DFT results

## TaMo8 (space group I4/mmm)
DFT-PBEsol results
DOS near EF (about ±0.4 eV): 0.590 states/eV per atom

## InAlO2 (space group R-3m), neutral Al vacancy, 28-atom cell, from the pure elements
AM05 results
remark: doubtful: it includes the strain energy of another functional's geometry
formation energy: 10.63 eV

## thortveitite-type In2Ge2O7 (space group C2/m), B substituting for Ge, 1 in 6
DFT-PBEsol results
net spin magnetic moment per cell: 1 Bohr magnetons
largest local magnetic moment (spin contribution): 0.358 Bohr magnetons

## AlCuBr4 (space group P-42c), substitutional germanium on the aluminum site, substituted fraction x = 1/4
hybrid DFT (HSE06) results
calculated largest energy gap near the Fermi level: 2.739 eV
calculated energy gap between occupied and unoccupied states: 0.000 eV
experiment: undoped AlCuBr4 (P-42c): optical gap 4.39 eV (powder, diffuse reflectance onset)

## Co2RhFe3 (space group P4/mmm), neutral vacant rhodium site, 24-atom supercell
DFT (r2SCAN) results
remark: doubtful: the result may have an error that comes from the set-up or the analysis
mean radial shift ⟨Δr⟩ of the defect's first neighbours (negative if inward): -0.046 Å

## Al4FeLa (space group Pmma)
AM05 results
DOS near EF (about ±0.4 eV): 0.608 states/eV per atom

## β-PbO2 (space group P42/mnm), Sr substituting for Pb, 1 in 8
hybrid DFT (HSE06) results
remark: doubtful: it includes the strain energy of another functional's geometry
substitution energy E_sub: 0.35 eV

## Na2KCsSe2 (space group P2_1/m)
DFT-PBEsol results
electron band mass: 0.24 m₀

## MnZn2N3 (space group Cmc21), (100) surface, 14.1 Å film
DFT-PBEsol results
remark: not the ground state
DOS near EF (about ±0.2 eV): 0.311 states/eV per atom
spin polarisation near the Fermi level: -26.75 %
largest local magnetic moment (spin contribution): 1.371 Bohr magnetons

## Au5Cu (space group P-62m), Li substituting for Au (next to 9 Au and 3 Cu), 1 in 30
DFT (r2SCAN) results
substitution energy E_sub: -1.17 eV

## Bi3Te2S (space group P-3m1), Ti substituting for Bi (next to 3 Bi), 1 in 18
rVV10 results
remark: doubtful: the moment doesn't fit the electron count, so bands are partly filled on this k-mesh
net spin magnetic moment per cell: 0.512 Bohr magnetons
largest local magnetic moment (spin contribution): 0.064 Bohr magnetons

## W5Ta2Al (space group Pm)
MACE-MPA-0 (machine-learned potential) results
GH: 92.45 GPa
isotropic Young's modulus in the Voigt–Reuss–Hill (VRH) scheme: 249.3 GPa
Poisson's ratio (Hill): 0.348
longitudinal sound speed in the polycrystalline material: 4.887 km s⁻¹
isotropic aggregate VS: 2.358 km s⁻¹
elastic Debye temperature θD: 311.0 K

## NiPdPtFe (space group I-4m2)
DFT (r2SCAN) results
net magnetization: 1.20 Bohr magnetons per atom

## Y5SiSe5 (space group P-1), neutral vacant yttrium site (site 2 of 3), 33-atom supercell, elemental reference states
DFT (LDA) results
remark: doubtful: it includes the strain energy of another functional's geometry
formation energy: 4.13 eV

## SnPb4Te5(100) (space group Immm), 6.8 Å thick film
DFT (r2SCAN) results
CBM depth below vacuum: 4.24 eV

## MgB4 (space group Pnma), Fe substituting for B (6-fold site), 1 in 32
PBEsol+SOC results
remark: doubtful: the moment doesn't fit the electron count, so bands are partly filled on this k-mesh
net spin magnetic moment per cell: 0.556 Bohr magnetons
largest local magnetic moment (spin contribution): 0.280 Bohr magnetons
maximum absolute local orbital moment: 0.004 Bohr magnetons